Simulation summary

Calculations on Zr₄GaC₂ (Cmcm) with r²SCAN yield a modulus of elasticity in shear of 102.7 GPa and an elastic modulus (E) of 254 GPa.
With an optimally tuned hybrid (PBE-based, with a spin-orbit correction), we obtain for Ca₃TeSe₂ (Immm) a calculated band gap indirectness (E_dir − E_g) from the optimally tuned hybrid of 0.56 eV.
Calculations on Ga4Al2O9 (P-3c1) with r²SCAN yield a total magnetic moment per atom of 0.00 μB/atom.
Calculations on PrZnSbO (P4/nmm) with r2SCAN+rVV10 (remark: 4f moments left out) yield a total magnetic moment per atom of 0.00 μB/atom.
Calculations on the InSn₂Br₅ (102) surface (I4/mcm) with r2SCAN+rVV10 yield a surface energy per unit area of 0.20 J m⁻².
Calculations on laihunite (Fe₃Si₂O₈) with r²SCAN (remark: without scattering by spins) yield a phononic thermal conductivity κ_ph parallel to the crystallographic a axis at room temperature from the BTE at the r2SCAN level of 5.13 W/m·K, a κ_L along b at room temperature (r2SCAN, phonon BTE) of 6.60 W/m·K, a lattice thermal conductivity κ_L in the c direction at room temperature from the phonon BTE with the r2SCAN functional of 5.25 W/m·K, an isotopically pure average lattice thermal conductivity at room temperature (r2SCAN, BTE) of 5.65 W/m·K and a r2SCAN Boltzmann-transport lattice thermal conductivity κ_l along the best-conducting direction at room temperature of 6.60 W/m·K.
With r2SCANh, we obtain for defect chalcopyrite HgGa₂Se₄ a calculated min. direct gap of 1.94 eV, a crystallographic density D_x of 5.98 g/cm^3 and an energy above the lowest-energy combination of other phases of -32 meV atom⁻¹. Measurements on it find a smallest direct gap of 1.95 eV (thiogallate, 300 K, optical) and a density of 6.18 g/cm³ (defect chalcopyrite).
Calculations on Ta₂Ru₆B (Fm3̄m) with r²SCAN yield a calculated energy gap of 0.00 eV.
With r2SCANh, we obtain for SrGaTaO₅ (C2/c) a total magnetic moment per atom of 0.00 μB/atom.
With r²SCAN, we obtain for the In₅Se₅Br (011) surface (Pmn2₁) a surface energy per unit area of 0.27 J m⁻².
With r²SCAN, we obtain for ScZr3N4 (Pm-3m) a crystallographic density D_x of 6.55 g/cm^3, an energy above the lowest-energy combination of other phases of 2 meV atom⁻¹, a cohesive energy of 7.05 eV/atom and a density of states at the Fermi energy of 0.28 per eV per atom.
Calculations on ZnTiNb2O8 (C2/c) (gap: G0W0) with the Bethe-Salpeter equation (on r2SCAN's bands) yield a S_1 exciton binding energy (BSE) of 0.634 eV, an energy of the first bright exciton relative to the lowest singlet exciton of 85 meV, an offset above S_1 of the lowest singlet exciton that is not optically dark of 42 meV, a total oscillator strength per unit volume of the lowest-energy bright exciton of 0.23 per nm³, a lowest bright exciton oscillator strength for optimally polarised light of 0.7 per nm³ and an exciton singlet–triplet splitting of 72.8 meV.
Calculations on the BaZn₂(BO₃)₂ (021) surface (P2₁2₁2₁) with r²SCAN yield a surface energy per unit area of 0.76 J m⁻².
With r²SCAN, we obtain for the UAl (001) surface (Cmcm) a surface energy per unit area of 1.24 J m⁻².
Calculations on the HoRh₃Si₇ (112̄0) surface (R3̄c) with r2SCAN+rVV10 yield a workfunction of 4.65 eV.
Calculations on the KCu₃Te₃ (112̄6) surface (R3̄) with r²SCAN yield a surface energy per unit area of 0.25 J m⁻².
With r2SCAN with independent particles and HSE06's gap, at 589 nm, we obtain for CdGeO₃ (C2/c) a Δn at 589 nm (for hν < direct E_g) of 0.040 and a real part of the refractive index at 589 nm (provided the direct gap exceeds the photon energy) of 1.89.
With r²SCAN, we obtain for Cu₂GaAlSe₄ (I4̄) a crystallographic density D_x of 5.16 g/cm^3, an energy above the lowest-energy combination of other phases of 1 meV atom⁻¹ and a cohesive energy of 3.70 eV/atom.
With r²SCAN, we obtain for AuIn₂ (Fm3̄m) a total magnetic moment per atom of 0.00 μB/atom.
With HSE06, we obtain for LiYMo₂O₈ (P1̄) a total magnetic moment per atom of 0.00 μB/atom.
With r²SCAN, we obtain for Ti3IrO (Cmcm) a bulk modulus of 207 GPa.
With r²SCAN, we obtain for La₆Ga₁₁NbO₂₈ (C2) a calculated energy gap of 3.93 eV. When La3Ga5.5Nb0.5O14 (Ca3Ga2Ge4O14 type, trigonal (also called orthorhombic in the paper), P321) is measured, the band gap is 3.95 eV (powder, 300 K, UV-vis absorption).
Calculations on BiScS₃ (Pnma) with rev-vdW-DF2 yield a heat of formation of -1.21 eV/atom.
With r²SCAN, we obtain for Sc₂CuGa₃ (Pmm2) a total magnetic moment per atom of 0.00 μB/atom.